First-principles data

Crystal & Case & measured & Theory & Average volume per atom [Å^3/atom] \\
\hline
orthorhombic osmium diboride & ε$_{biax}$ = +1% in the (001) plane & unstrained OsB2 (Pmmn): volume 9.18 Å³/atom (diffraction) & PBEsol & 9.2 \\